crystal, symmetry, system, expt., theory, remark, result
KLuO2, R-3m, "neutral V_Lu, 28-atom simulation cell", -, PBEsol, -, net spin moment of the cell 2.988 μB; largest spin moment on one atom 0.250 μB
VCr, -, "(010) slab, t_film ≈ 10 Å, surface ∥ parent {110}_cubic, outermost Cr → Fe", -, PBEsol, -, mean distance to the nearest neighbour 2.423 Å; distance from a replaced site to the nearest atom of the rest of the film 2.355 Å
Ru2IrSi3, P4/mmm, "(101)-oriented surface, t_film = 11.2 Å", -, mBEEF, doubtful: it includes the strain energy of another functional's geometry, surface energy 1.95 J/m²
monoclinic Ba2BiTaO6, -, -, "Ba2BiTaO6 (R-3): band gap 3.2 eV (film, 40 nm, optical absorption)", PBE0, -, calculated widest gap near the Fermi level 4.248 eV; calculated gap between filled and empty levels 4.248 eV
ZrTi3Fe4H4, Fmm2, -, -, SOGGA11, -, density of states within about 0.4 eV of the Fermi level 0.731 states/eV per atom; energy of mixing from TiFeH and ZrFeH in the Pmma structure 15.74 meV/atom
CoNiCu2, R3m, "(11-20)-oriented surface, t_film = 5.0 Å", -, EAM (force field), -, surface energy 1.92 J/m²
Li2Ta5NbO16, Pc, -, -, PBEsol, doubtful, mean electron effective mass 1.90 electron masses
Ta10Nb, C2/m, "(001) surface, 14.2 Å film", -, r2SCAN, -, work function 3.73 eV
Pd3NiSe8, C2/m, "Cl_Se (site 2 of 3), on 1 of 24 sublattice sites", -, r2SCAN+rVV10, -, substitution energy -0.38 eV
LaGa3, C2/m, -, -, LDA, -, density of states within about 0.2 eV of the Fermi level 0.227 states/eV per atom
MnRh2Ga, Fm-3m, "(110)-oriented surface, t_film = 6.3 Å", -, PET-OMat-S (machine-learned potential), -, surface energy 1.77 J/m²
Fe2Ir, C2/m, "(110)-oriented surface, t_film = 7.9 Å", -, PBEsol, -, work function 4.52 eV
Ba3MgAg2, P4/mmm, "(110)-oriented surface, t_film = 5.7 Å", -, r2SCAN+SOC, -, work function 2.21 eV
Ba2Pd4AuGe3, P-4m2, "neutral Ge vacancy (4-fold site), 30-atom cell, from the pure elements", -, HSE06, doubtful: it includes the strain energy of another functional's geometry, formation energy 0.17 eV
InGa2AlSb4, I-42m, -, -, HISS+SOC, -, calculated widest gap near the Fermi level 0.851 eV; calculated gap between filled and empty levels 0.851 eV
Pt4MgGa5, Cm, -, -, SG4, doubtful: it includes the strain energy of another functional's geometry, formation energy -0.64 eV per atom
NiTa2O6, P42/mnm, "(001) surface, 18.0 Å film", -, EV93, -, electron affinity 5.29 eV
CoMg7Zn, P-6, -, -, PET-OMat-S (machine-learned potential), -, shear modulus (Hill average) 22.27 GPa; Young's modulus (Hill average) 56.94 GPa; highest zone-centre vibration of the computed cell 263.1 cm⁻¹; energy of mixing from CoZn8 and CoMg8 in the P-62m structure -30.64 meV/atom; Poisson's ratio (Hill average) 0.278; longitudinal speed of sound in a polycrystal 5.125 km/s
Ga4Si2SeS, I-4, -, -, r2SCAN, -, shear modulus (Hill average) 39.49 GPa; Young's modulus (Hill average) 98.87 GPa; energy of mixing from Ga2SiS and Ga2SiSe in the I-42d structure 3.107 meV/atom; Poisson's ratio (Hill average) 0.252; longitudinal speed of sound in a polycrystal 5.352 km/s; transverse speed of sound in a polycrystal 3.083 km/s
Ti3B3N, Cmcm, "(001)-oriented surface, t_film = 6.0 Å", -, r2SCAN+D3(BJ)-ATM, -, work function 3.86 eV
Au6Cu5In, -, "(001) slab, t_film ≈ 13 Å, surface ∥ parent {110}_cubic, outermost Au → Ag", -, r2SCAN, -, work function 4.68 eV
PdF2-type cobaltous fluoride, -, -, "CoF2 (rutile, P42/mnm): ordered moment 2.57 μB (powder, for Co, neutron diffraction)", HSE06, not the ground state, largest spin moment on one atom 2.787 μB
WSiO4, I-4m2, -, -, r2SCAN, doubtful: the cell and its end members may not have kept one structure, energy of mixing from WO2 and SiO2 in the I41/amd structure 257.5 meV/atom
Y2Ni2Ga, Immm, "(100)-oriented surface, t_film = 8.3 Å", -, HSE06, -, work function 3.51 eV